Simulation summary

TiNbRu3Ga in Amm2 was studied in MACE-MPA-0 (machine-learned potential), where its bulk elastic modulus equals 242 GPa. Sn6SiC in P3m1 ((0001) biaxial strain, ε_∥ = +1.5%, ε_⊥ = 0) was studied in r²SCAN (remark: without LO-TO splitting), where its top zone-centre optical mode equals 525 cm^-1. Within r²SCAN, Ag2AlBS4 in I-4 ((001) in-plane biaxial strain of -0.75%) is found to have a strain energy E_s of 0.505 meV atom⁻¹ and a half-trace of the in-plane stress tensor (compression negative) of -0.601 GPa. yttrium niobate in P2/c was studied in LDA (remark: doubtful: it includes the strain energy of another functional's geometry), where its ΔE_f equals -3.56 eV/atom. Within HLE17, ordered InSe0.75S0.25 in R3m (0.5 GPa) is found to have a calculated bandgap of 0.96 eV. Within r²SCAN, Hf5Se in C2/m is found to have a density ρ of 12.82 g/cc, a mean distance to the closest neighbouring atom of 2.944 Å, a lattice constant a of 12.23 Å, a b of 3.291 Å, a cell parameter along the c axis of 6.458 Å and a conventional unit-cell parameter β of 104.4 degrees. Fr2CsScF6 in I4/m was studied in GGA-PBEsol, where its frequency of the highest optical mode at Γ in the computed cell equals 484.5 cm^-1. Within vdW-DF3-opt2, RbKAlF5 in Pmmm (strained +1.5% in shear between [010] and [100]) is found to have a calculated bandgap of 6.02 eV. Within HISS, TaNbCuAl3 in R3m (+2% strain along [1-100], no Poisson relaxation) is found to have a strain energy E_s of 6.182 meV atom⁻¹ and an applied uniaxial stress (σ > 0 for tension) of 6.493 GPa. YZn2Ga2 in I4/mmm was studied in HSE, where its frequency of the lowest Γ-point optical mode (negative values denote imaginary frequencies) equals 78.70 cm^-1. Within GGA-PBEsol, CdAl4As4S in R3m ((10-10) in-plane biaxial strain of +1%) is found to have an out-of-plane strain normal to (10-10) of -0.734 %. ordered LuHf0.5Zr0.5NO2 in C2 was studied in GGA-PBEsol, where its polycrystalline transverse sound velocity equals 3.030 km s⁻¹ and its elastic-constant Debye temperature T_D equals 431.0 K. BaMnGe in P4/nmm was studied in r²SCAN (remark: doubtful: it relaxed to a cell whose proportions differ from the given one's by over 8%), where its volume per atom equals 32.1 Å^3/atom. Experimentally, it has a volume of 26.73 Å³/atom (diffraction). Within MACE-MPA-0 (machine-learned potential), MgLaAgSi2 in I-4m2 is found to have a volume per atom of 20.5 Å^3/atom. ordered Cd0.2Hg0.2Zn0.6S0.6Te0.4 in Cm was studied in PET-OMat-S (machine-learned potential), where its polycrystalline transverse sound velocity equals 1.965 km s⁻¹ and its elastic-constant Debye temperature T_D equals 220.9 K. HfRuRhIn in F-43m was studied in r²SCAN, where its lattice constant a equals 6.417 Å, its density ρ equals 12.50 g/cc and its mean distance to the closest neighbouring atom equals 2.779 Å. Ta5NbN6 in P-62m was studied in PET-OMat-S (machine-learned potential), where its polycrystalline transverse sound velocity equals 3.579 km s⁻¹ and its elastic-constant Debye temperature T_D equals 537.6 K. ordered Mg0.5Zn0.5O in P4/nmm (periodic 2/2 multilayer) was studied in HSE, where its calculated bandgap equals 3.82 eV. Measurements on Mg0.5Zn0.5O (alloy) find a band gap of 4.5 eV (film, metastable solid solution). Within r²SCAN, HfPdCuIn in F-43m (remark: without LO-TO splitting) is found to have a top zone-centre optical mode of 159 cm^-1. Sc2RhPt in P4/mmm was studied in r2SCAN+rVV10, where its volume per atom equals 17.0 Å^3/atom. GaAlS3 in Cc was studied in r2SCAN+D3(BJ)-ATM, where its ΔE_f equals -1.09 eV/atom. Within GGA-PBEsol, ordered LaZnGe0.5Sn0.5 in P-6m2 is found to have a volume per atom of 23.9 Å^3/atom. Within GGA-PBEsol, NbMoB2 in Pmc21 (remark: without LO-TO splitting) is found to have a top zone-centre optical mode of 665 cm^-1. Within r²SCAN, Na2YBiTe3Se in Pm ((010) biaxial strain, ε_∥ = +2%, ε_⊥ = 0) is found to have a strain energy E_s of 5.310 meV atom⁻¹ and a half-trace of the in-plane stress tensor (compression negative) of 1.303 GPa. MgRuGa in Pmmm (+2.4% biaxial strain in the (100) plane) was studied in GGA-PBEsol, where its volume per atom equals 18.4 Å^3/atom. Within HSE, Nb5V3Au4 in P1 (remark: doubtful: the cell and its end members may not have kept one structure) is found to have an alloy formation enthalpy from the C2/m parent compounds V2Au and Nb2Au of 9.911 meV atom⁻¹. Within evGW@r2SCAN, Ba2ZrGeO6 in P4/mmm (on the lattice of Ba2ZrSnO6) is found to have a calculated bandgap of 3.12 eV. ordered SiMo0.5W0.5O5 in P-1 was studied in GGA-PBEsol, where its elastic-constant Debye temperature T_D equals 470.2 K. Within r²SCAN, hexagonal lanthanum oxide is found to have a ΔE_f of -3.69 eV/atom. Experiment gives it a formation enthalpy of -1793.7 kJ/mol (A-type hexagonal). Sr3Ca3Pt3Ag2Au in C2 (+1.2% biaxial strain in the (100) plane) was studied in PET-OMat-S (machine-learned potential), where its frequency of the lowest Γ-point optical mode (negative values denote imaginary frequencies) equals 48.18 cm^-1. ordered Sn0.25Si0.75Pb in Amm2 was studied in GGA-PBEsol, where its volume per atom equals 31.2 Å^3/atom. Within r²SCAN, ordered PtNiGe0.5Si0.5 in P4mm is found to have a ΔE_f of -0.51 eV/atom.